crystal; symmetry; system; method; result; measured
CdF2H2Zn; Cmmm, no. 65; 5 GPa; PBEsol; "lattice parameter along the a axis 5.823 Å; cell parameter along the b axis 7.265 Å; length of lattice vector c 3.067 Å; crystal density 5.576 g/cm^3; ⟨dNN⟩ 1.863 Å; shortest center-to-vertex distance in the F coordination polyhedron 1.929 Å"; -
CuO3Sr2; Immm, no. 71; under uniaxial strain of -1.5% in the [010] direction; r2SCAN; "lattice parameter along the a axis 3.526 Å; cell parameter along the b axis 3.873 Å; length of lattice vector c 12.70 Å; crystal density 5.492 g/cm^3; ⟨dNN⟩ 2.140 Å; shortest center-to-vertex distance in the Cu coordination polyhedron 1.937 Å"; CuO3Sr2 (orthorhombic, linear Cu-O chains, Immm): a = 12.709, b = 3.914, c = 3.499 Å (powder X-ray diffraction, on the paper's own axes)
Ni3Rb2S4; Fmmm, no. 69; under uniaxial strain of -1.5% in the [010] direction; PBEsol; "lattice parameter along the a axis 5.843 Å; cell parameter along the b axis 9.710 Å; length of lattice vector c 13.64 Å; crystal density 4.079 g/cm^3; ⟨dNN⟩ 2.427 Å; shortest center-to-vertex distance in the S coordination polyhedron 2.174 Å"; Ni3Rb2S4 (Fmmm): a = 5.875, b = 9.926, c = 13.649 Å (powder XRD, on the paper's own axes)
Hf3O8Zr; Pmm2, no. 25; under uniaxial strain of -0.5% in the [001] direction; LDA; "lattice parameter along the a axis 3.538 Å; cell parameter along the b axis 7.076 Å; length of lattice vector c 5.060 Å; crystal density 9.893 g/cm^3; ⟨dNN⟩ 2.057 Å; shortest center-to-vertex distance in the Zr coordination polyhedron 2.070 Å"; -
GeSiTi2; Pmmm, no. 47; +3% isotropic strain within the (001) plane; PBE; "lattice parameter along the a axis 3.771 Å; cell parameter along the b axis 3.902 Å; length of lattice vector c 4.237 Å; crystal density 5.232 g/cm^3; ⟨dNN⟩ 2.713 Å; shortest center-to-vertex distance in the Si coordination polyhedron 2.713 Å"; -
AlAs4GaIn4Sb2; P3m1, no. 156; under uniaxial strain of -1.6% in the [1-100] direction; PBEsol; "lattice parameter along the a axis 4.279 Å; length of lattice vector c 21.17 Å; crystal density 5.376 g/cm^3; ⟨dNN⟩ 2.573 Å; shortest center-to-vertex distance in the In coordination polyhedron 2.631 Å; maximum first-shell In–neighbour separation r_max 2.824 Å"; -
Ge2Sb2Te5; Cm, no. 8; +3.6% isotropic strain within the (100) plane; r2SCAN; "lattice parameter along the a axis 13.99 Å; cell parameter along the b axis 6.302 Å; length of lattice vector c 9.936 Å; crystal density 5.705 g/cm^3; ⟨dNN⟩ 2.811 Å; shortest center-to-vertex distance in the Te coordination polyhedron 2.710 Å"; unstrained Ge2Sb2Te5 (trigonal, P-3m1): density 6.35 g/cm³ (single crystal, X-ray density)
Al3GaSb4; Pmm2, no. 25; -; PBEsol; "lattice parameter along the a axis 4.512 Å; cell parameter along the b axis 5.854 Å; length of lattice vector c 8.434 Å; crystal density 4.754 g/cm^3; ⟨dNN⟩ 2.701 Å"; -
B4Co2FeNi; Pm, no. 6; -; PBEsol; "lattice parameter along the a axis 3.900 Å; cell parameter along the b axis 3.052 Å; length of lattice vector c 5.107 Å; crystal density 7.529 g/cm^3; ⟨dNN⟩ 1.953 Å; cell angle beta (conventional cell) 90.71 degrees"; -
Nb2SSe2Te; -; 2D sheet; PBEsol; "lattice parameter along the a axis 3.427 Å; cell parameter along the b axis 5.984 Å; ⟨dNN⟩ 2.542 Å; thickness between the outermost atoms 3.479 Å; shortest center-to-vertex distance in the Nb coordination polyhedron 2.428 Å; maximum first-shell Nb–neighbour separation r_max 2.801 Å"; -
SrPbTi2O6; P4/mmm; +0.5% biaxial strain in the (001) plane; r2SCAN; "lattice parameter along the a axis 3.945 Å; length of lattice vector c 7.830 Å; crystal density 6.630 g/cm^3; ⟨dNN⟩ 2.124 Å; shortest center-to-vertex distance in the Pb coordination polyhedron 2.790 Å; maximum first-shell Pb–neighbour separation r_max 2.804 Å"; -
CrO2Pt; C2/m, no. 12; under uniaxial strain of +1.2% in the [001] direction; PBEsol; "lattice parameter along the a axis 4.811 Å; cell parameter along the b axis 2.900 Å; length of lattice vector c 6.379 Å; crystal density 10.76 g/cm^3; ⟨dNN⟩ 1.973 Å; shortest center-to-vertex distance in the Pt coordination polyhedron 2.015 Å"; -
Cs4S5V2; Cm, no. 8; -; PBEsol; "lattice parameter along the a axis 11.85 Å; cell parameter along the b axis 7.844 Å; length of lattice vector c 9.439 Å; crystal density 3.014 g/cm^3; ⟨dNN⟩ 2.626 Å; cell angle beta (conventional cell) 94.17 degrees"; -
C2GeSi3; P63mc, no. 186; -; rev-vdW-DF2; "lattice parameter along the a axis 3.028 Å; length of lattice vector c 21.07 Å; crystal density 3.592 g/cm^3; ⟨dNN⟩ 1.980 Å"; -
NV; P4/nmm, no. 129; 8 GPa; PBE; "lattice parameter along the a axis 2.858 Å; length of lattice vector c 4.178 Å; crystal density 6.319 g/cm^3; ⟨dNN⟩ 2.030 Å; shortest center-to-vertex distance in the N coordination polyhedron 2.030 Å; maximum first-shell N–neighbour separation r_max 2.138 Å"; NV (B1 rock-salt, Fm-3m) at ambient pressure: density 6.04 g/cm³ (directly measured, not X-ray)
AuP2Cl; Cmcm; at 1.5 GPa; PBE; "lattice parameter along the a axis 4.010 Å; cell parameter along the b axis 12.73 Å; length of lattice vector c 6.530 Å; crystal density 5.867 g/cm^3; ⟨dNN⟩ 2.452 Å; mean distance between the phosphorus site and the 3 closest atoms 2.335 Å"; -
AlGaO3; I4/mcm, no. 140; 16 GPa; PBEsol; "lattice parameter along the a axis 5.056 Å; length of lattice vector c 6.765 Å; crystal density 5.557 g/cm^3; ⟨dNN⟩ 1.844 Å; mean distance between the gallium site and the 4 closest atoms 2.057 Å"; -
GeSi5Sn2; P3m1, no. 156; under uniaxial strain of +0.5% in the [11-20] direction; r2SCAN; "lattice parameter along the a axis 4.058 Å; length of lattice vector c 13.37 Å; crystal density 3.910 g/cm^3; ⟨dNN⟩ 2.450 Å; shortest center-to-vertex distance in the Si coordination polyhedron 2.383 Å; maximum first-shell Si–neighbour separation r_max 2.600 Å"; -
MoN; P63/mmc, no. 194; -; PBE; "lattice parameter along the a axis 2.860 Å; length of lattice vector c 11.41 Å; crystal density 9.035 g/cm^3; ⟨dNN⟩ 2.166 Å"; MoN (hexagonal): density 9.2 g/cm³ (298 K)
Ag2Sn3; P-3m1, no. 164; -; PBE; "lattice parameter along the a axis 4.666 Å; length of lattice vector c 6.698 Å; crystal density 7.519 g/cm^3; ⟨dNN⟩ 2.917 Å"; -
CdMg2Se4Zn; Pm, no. 6; under uniaxial strain of -1% in the [100] direction; PBE; "lattice parameter along the a axis 6.843 Å; cell parameter along the b axis 4.240 Å; length of lattice vector c 7.346 Å; crystal density 4.225 g/cm^3; ⟨dNN⟩ 2.547 Å; shortest center-to-vertex distance in the Se coordination polyhedron 2.479 Å"; -
delta-NNb; -; -; PBE; "lattice parameter along the a axis 4.418 Å; crystal density 8.233 g/cm^3; ⟨dNN⟩ 2.209 Å; shortest center-to-vertex distance in the N coordination polyhedron 2.209 Å; maximum first-shell N–neighbour separation r_max 2.209 Å"; a = 4.42 Å (rock salt), density 8.41 g/cm³ (fcc, from lattice parameter)
CoCuAl2; P4/mmm; at 2 GPa; PBE; "lattice parameter along the a axis 2.882 Å; length of lattice vector c 5.938 Å; crystal density 5.942 g/cm^3; ⟨dNN⟩ 2.495 Å; shortest center-to-vertex distance in the Co coordination polyhedron 2.467 Å; maximum first-shell Co–neighbour separation r_max 2.467 Å"; -
P2V2O7; P21/c; -; PBE+U; "lattice parameter along the a axis 4.571 Å; cell parameter along the b axis 10.39 Å; length of lattice vector c 5.410 Å; cell angle beta (conventional cell) 96.50 degrees"; -
Cu7In3; C2; -2% uniaxial strain along [010]; PBE; "lattice parameter along the a axis 9.408 Å; cell parameter along the b axis 4.703 Å; length of lattice vector c 7.349 Å; crystal density 8.783 g/cm^3; ⟨dNN⟩ 2.644 Å; shortest center-to-vertex distance in the In coordination polyhedron 2.661 Å"; -
AlGa3N4; Cm, no. 8; -; PBE; "lattice parameter along the a axis 10.58 Å; cell parameter along the b axis 3.191 Å; length of lattice vector c 11.05 Å; crystal density 5.283 g/cm^3; ⟨dNN⟩ 1.938 Å; cell angle beta (conventional cell) 100.1 degrees"; -
Fe3InO6; R3, no. 146; +3% isotropic strain within the (0001) plane; PBEsol; "lattice parameter along the a axis 5.288 Å; length of lattice vector c 13.42 Å; crystal density 5.801 g/cm^3; ⟨dNN⟩ 1.976 Å; shortest center-to-vertex distance in the Fe coordination polyhedron 1.952 Å; maximum first-shell Fe–neighbour separation r_max 2.166 Å"; -
CNTa2; P3m1, no. 156; -2% isotropic strain within the (0001) plane; r2SCAN; "lattice parameter along the a axis 3.186 Å; length of lattice vector c 5.992 Å; crystal density 12.23 g/cm^3; ⟨dNN⟩ 2.034 Å; shortest center-to-vertex distance in the C coordination polyhedron 2.040 Å; maximum first-shell C–neighbour separation r_max 2.061 Å"; -
Nb5Ru7TaTi; Amm2, no. 38; under uniaxial strain of -1% in the [100] direction; PBE; "lattice parameter along the a axis 3.048 Å; cell parameter along the b axis 4.472 Å; length of lattice vector c 32.41 Å; crystal density 10.53 g/cm^3; ⟨dNN⟩ 2.657 Å; shortest center-to-vertex distance in the Ru coordination polyhedron 2.560 Å"; -
CdHgO2; P4/mmm, no. 123; +0.8% isotropic strain within the (001) plane; PBE; "lattice parameter along the a axis 3.464 Å; length of lattice vector c 4.778 Å; crystal density 9.991 g/cm^3; ⟨dNN⟩ 2.389 Å; shortest center-to-vertex distance in the O coordination polyhedron 2.389 Å; maximum first-shell O–neighbour separation r_max 2.449 Å"; -
AuInO3; C2/c, no. 15; -2% isotropic strain within the (010) plane; PBE; "lattice parameter along the a axis 4.022 Å; cell parameter along the b axis 11.02 Å; length of lattice vector c 6.546 Å; crystal density 8.638 g/cm^3; shortest center-to-vertex distance in the In coordination polyhedron 2.161 Å; maximum first-shell In–neighbour separation r_max 2.360 Å"; -
rock salt ClRb; Fm-3m, no. 225; -; r2SCAN; "lattice parameter along the a axis 6.611 Å; crystal density 2.780 g/cm^3; ⟨dNN⟩ 3.306 Å"; a = 6.56 Å (NaCl type (B1)), density 2.76 g/cm³ (cubic, 298 K)